| Formula | Space group | Theory | Remark | Result | measured |
|---|---|---|---|---|---|
| ordered Ta₀.₂₅Nb₀.₇₅O₂ | Immm | MACE-MPA-0 (machine-learned potential) | - | shear modulus (Hill average) 72.53 GPa; Young's modulus (Hill average) 197.3 GPa; Poisson's ratio (Hill average) 0.360; longitudinal speed of sound in a polycrystal 7.059 km/s; transverse speed of sound in a polycrystal 3.297 km/s; elastic Debye temperature 480.2 K | - |
| Al₂NiRu₂Nb | Amm2 | PET-OMat-S (machine-learned potential) | - | shear modulus (Hill average) 79.59 GPa; Young's modulus (Hill average) 210.2 GPa; Poisson's ratio (Hill average) 0.320; longitudinal speed of sound in a polycrystal 6.129 km/s; transverse speed of sound in a polycrystal 3.151 km/s; elastic Debye temperature 435.1 K | - |
| Ga₃AlIn₆P₄As₆ | Pm | MACE-MPA-0 (machine-learned potential) | - | shear modulus (Hill average) 25.88 GPa; Young's modulus (Hill average) 67.86 GPa; highest zone-centre vibration of the computed cell 344.4 cm⁻¹; energy of mixing from In3Ga2P2As3 and In3Al2P2As3 in the R3m structure -1.814 meV/atom; Poisson's ratio (Hill average) 0.311; Vickers hardness (empirical estimate) 3.907 GPa | - |
| NiUSrBaO₆ | F4̄3m | HISS | - | shear modulus (Hill average) 60.17 GPa; Young's modulus (Hill average) 157.4 GPa; largest spin moment on one atom 1.732 μB; Poisson's ratio (Hill average) 0.308; longitudinal speed of sound in a polycrystal 5.428 km/s; transverse speed of sound in a polycrystal 2.857 km/s | - |
| SnMgGe₂O₇ | C2 | SevenNet-0+D3(BJ) (machine-learned potential) | - | shear modulus (Hill average) 50.86 GPa; Young's modulus (Hill average) 135.5 GPa; Poisson's ratio (Hill average) 0.332 | - |
| SrZn2P2 | I4/mmm | SevenNet-0 (machine-learned potential) | - | shear modulus (Hill average) 9.84 GPa; Young's modulus (Hill average) 27.73 GPa; elastic constant C11 100.9 GPa; elastic constant C12 36.75 GPa; elastic constant C13 32.48 GPa; elastic constant C33 64.72 GPa | - |
| Hg₄Mg₂S₂TeSe₃ | Cm | MACE-MPA-0 (machine-learned potential) | - | shear modulus (Hill average) 12.82 GPa; Young's modulus (Hill average) 34.66 GPa; highest zone-centre vibration of the computed cell 262.0 cm⁻¹; energy of mixing from MgHg2STe2 and MgHg2SSe2 in the P3m1 structure -2.100 meV/atom; Poisson's ratio (Hill average) 0.351; longitudinal speed of sound in a polycrystal 3.045 km/s | - |
| ReMn₃O₆ | P2₁/c | PET-OMat-S (machine-learned potential) | not the ground state | shear modulus (Hill average) 50.02 GPa; Young's modulus (Hill average) 133.1 GPa; Poisson's ratio (Hill average) 0.330; longitudinal speed of sound in a polycrystal 5.521 km/s; transverse speed of sound in a polycrystal 2.779 km/s; elastic Debye temperature 411.5 K | - |
| Zn4TeSSe2 | Pm | Stillinger-Weber (force field) | - | shear modulus (Hill average) 34.33 GPa; Young's modulus (Hill average) 90.08 GPa; highest zone-centre vibration of the computed cell 415.4 cm⁻¹; energy of mixing from Zn2SSe and Zn2TeSe in the Pmc21 structure 26.02 meV/atom; Poisson's ratio (Hill average) 0.312; longitudinal speed of sound in a polycrystal 4.965 km/s | - |
| RbSr2TaO5 | Immm | SevenNet-0 (machine-learned potential) | - | shear modulus (Hill average) 46.94 GPa; Young's modulus (Hill average) 120.1 GPa; Poisson's ratio (Hill average) 0.279; longitudinal speed of sound in a polycrystal 5.124 km/s; transverse speed of sound in a polycrystal 2.838 km/s; elastic Debye temperature 369.6 K | - |
| Zn₂Cd₃MgTe₂S₄ | Cm | PET-OMat-S (machine-learned potential) | - | shear modulus (Hill average) 18.74 GPa; Young's modulus (Hill average) 49.78 GPa; highest zone-centre vibration of the computed cell 303.0 cm⁻¹; energy of mixing from MgCd3Zn2S6 and MgCd3Zn2Te6 in the Cm structure 27.03 meV/atom; Poisson's ratio (Hill average) 0.329; longitudinal speed of sound in a polycrystal 4.015 km/s | - |
| Sb2Te3 | C2/m | rev-vdW-DF2 | - | shear modulus (Hill average) 21.55 GPa; Young's modulus (Hill average) 53.55 GPa; Poisson's ratio (Hill average) 0.242 | Sb2Te3 (R-3m): shear modulus 18 GPa (polycrystal, 300 K, resonant ultrasound), Young's modulus 45 GPa (polycrystal, 300 K, resonant ultrasound) |
| ordered Hg₀.₅Zn₀.₅Se | I4̄2d | PBEsol | - | shear modulus (Hill average) 20.47 GPa; Young's modulus (Hill average) 54.95 GPa; elastic constant C11 74.79 GPa; elastic constant C12 50.33 GPa; elastic constant C13 49.74 GPa; elastic constant C33 72.52 GPa | - |
| Co₂Mn₃ | C2/c | MEAM (force field) | - | shear modulus (Hill average) 48.88 GPa; Young's modulus (Hill average) 133.6 GPa; Poisson's ratio (Hill average) 0.366; longitudinal speed of sound in a polycrystal 5.351 km/s; transverse speed of sound in a polycrystal 2.458 km/s; elastic Debye temperature 364.2 K | - |
| SnMg₄Te₄Se | Cm | PET-OMat-S (machine-learned potential) | - | shear modulus (Hill average) 6.92 GPa; Young's modulus (Hill average) 19.29 GPa; highest zone-centre vibration of the computed cell 280.5 cm⁻¹; energy of mixing from Mg4SnTe5 and Mg4SnSe5 in the Imm2 structure 0.758 meV/atom; Poisson's ratio (Hill average) 0.394; longitudinal speed of sound in a polycrystal 3.212 km/s | - |
| Ti5Mo2C7 | R-3m | PET-OMAD-S (machine-learned potential) | - | shear modulus (Hill average) 151.6 GPa; Young's modulus (Hill average) 384.5 GPa; elastic constant C11 474.1 GPa; elastic constant C12 157.5 GPa; elastic constant C13 195.8 GPa; elastic constant C33 443.9 GPa | - |
| ZrHf₅CO₂ | Cm | SevenNet-0 (machine-learned potential) | - | shear modulus (Hill average) 40.92 GPa; Young's modulus (Hill average) 113.4 GPa; highest zone-centre vibration of the computed cell 506.3 cm⁻¹; energy of mixing from Zr6CO2 and Hf6CO2 in the P-31m structure -10.77 meV/atom; Poisson's ratio (Hill average) 0.386; longitudinal speed of sound in a polycrystal 4.282 km/s | - |
| Mo₅Al₂ | R3̄m | EAM (force field) | - | shear modulus (Hill average) 73.73 GPa; Young's modulus (Hill average) 193.1 GPa; elastic constant C11 270.0 GPa; elastic constant C12 119.5 GPa; elastic constant C13 117.2 GPa; elastic constant C33 270.3 GPa | - |
| Ba4CaTa3O12 | Im-3m | MACE-MPA-0 (machine-learned potential) | - | shear modulus (Hill average) 75.60 GPa; Young's modulus (Hill average) 190.0 GPa; elastic constant C11 246.2 GPa; elastic constant C12 71.80 GPa; elastic constant C44 68.73 GPa; Poisson's ratio (Hill average) 0.256 | - |
| Sr₂BaS₃ | C2/c | r2SCAN | - | shear modulus (Hill average) 31.05 GPa; Young's modulus (Hill average) 76.91 GPa; Poisson's ratio (Hill average) 0.239; longitudinal speed of sound in a polycrystal 4.854 km/s; transverse speed of sound in a polycrystal 2.844 km/s; elastic Debye temperature 303.9 K | - |
| Fe12CoNi3 | Pm-3m | EAM (force field) | - | shear modulus (Hill average) 66.57 GPa; Young's modulus (Hill average) 175.7 GPa; highest zone-centre vibration of the computed cell 311.3 cm⁻¹; energy of mixing from Fe3Co and Fe3Ni in the Fm-3m structure 0.083 meV/atom; Poisson's ratio (Hill average) 0.320; longitudinal speed of sound in a polycrystal 5.582 km/s | - |
| ZnCdV2O7 | C2 | PBEsol | - | shear modulus (Hill average) 23.95 GPa; Young's modulus (Hill average) 66.65 GPa; highest zone-centre vibration of the computed cell 902.9 cm⁻¹; Poisson's ratio (Hill average) 0.391; longitudinal speed of sound in a polycrystal 5.422 km/s; transverse speed of sound in a polycrystal 2.290 km/s | - |
| W3IrPtAl3 | P3 | PET-OMAD-S (machine-learned potential) | - | shear modulus (Hill average) 85.08 GPa; Young's modulus (Hill average) 226.6 GPa; elastic constant C11 342.3 GPa; elastic constant C12 160.5 GPa; elastic constant C13 185.7 GPa; elastic constant C33 279.1 GPa | - |
| Ga4Al3P3Sb4 | R3m | PBEsol | - | shear modulus (Hill average) 33.70 GPa; Young's modulus (Hill average) 85.55 GPa; elastic constant C11 108.9 GPa; elastic constant C12 40.84 GPa; elastic constant C13 32.27 GPa | - |
| Ni₄Pt₂Co | R3m | EAM (force field) | - | shear modulus (Hill average) 60.98 GPa; Young's modulus (Hill average) 164.6 GPa; elastic constant C11 277.8 GPa; elastic constant C12 143.9 GPa; elastic constant C13 125.9 GPa; elastic constant C33 299.5 GPa | - |
| IrCoLaGe₂ | I4̄m2 | PET-OMat-S (machine-learned potential) | - | shear modulus (Hill average) 64.43 GPa; Young's modulus (Hill average) 162.7 GPa; elastic constant C11 201.7 GPa; elastic constant C12 75.93 GPa; elastic constant C13 82.45 GPa; elastic constant C33 151.9 GPa | - |
| MgZnCdSe2Te | Cmc21 | MACE-MPA-0 (machine-learned potential) | - | shear modulus (Hill average) 17.89 GPa; Young's modulus (Hill average) 47.24 GPa; highest zone-centre vibration of the computed cell 277.4 cm⁻¹; energy of mixing from MgZn2Se2Te and MgCd2Se2Te in the Cmc21 structure -9.120 meV/atom; Poisson's ratio (Hill average) 0.320; longitudinal speed of sound in a polycrystal 3.814 km/s | - |
| HgZnCd₄Te₆ | P1 | PET-OMAD-S (machine-learned potential) | - | shear modulus (Hill average) 14.60 GPa; Young's modulus (Hill average) 39.17 GPa; highest zone-centre vibration of the computed cell 170.1 cm⁻¹; energy of mixing from Cd2HgTe3 and Cd2ZnTe3 in the Cc structure 2.008 meV/atom; Poisson's ratio (Hill average) 0.341; longitudinal speed of sound in a polycrystal 3.132 km/s | - |
| Zr5Al3 | Fmmm | EAM (force field) | doubtful: it relaxed to a cell whose proportions differ from the given one's by over 8% | shear modulus (Hill average) 17.65 GPa; Young's modulus (Hill average) 49.58 GPa; highest zone-centre vibration of the computed cell 229.4 cm⁻¹; Poisson's ratio (Hill average) 0.405; longitudinal speed of sound in a polycrystal 4.640 km/s; transverse speed of sound in a polycrystal 1.855 km/s | - |
| Ni₄ZrTiHfSi₄ | Imm2 | HSE06 | - | shear modulus (Hill average) 119.5 GPa; Young's modulus (Hill average) 295.4 GPa; highest zone-centre vibration of the computed cell 440.5 cm⁻¹; energy of mixing from Hf2ZrNi4Si4 and Ti2ZrNi4Si4 in the Immm structure 5.233 meV/atom; Poisson's ratio (Hill average) 0.236; longitudinal speed of sound in a polycrystal 6.825 km/s | - |
| AlIn₄CuSe₈ | P4̄2m | PET-MAD-S 1.6 (machine-learned potential) | - | shear modulus (Hill average) 18.97 GPa; Young's modulus (Hill average) 47.83 GPa; elastic constant C11 49.92 GPa; elastic constant C12 25.79 GPa; elastic constant C13 25.84 GPa; elastic constant C33 45.27 GPa | - |
| wolframite-type GaTaO4 | P2/c | PBEsol | - | shear modulus (Hill average) 89.15 GPa; Young's modulus (Hill average) 234.6 GPa; Poisson's ratio (Hill average) 0.316; longitudinal speed of sound in a polycrystal 6.350 km/s; transverse speed of sound in a polycrystal 3.295 km/s | - |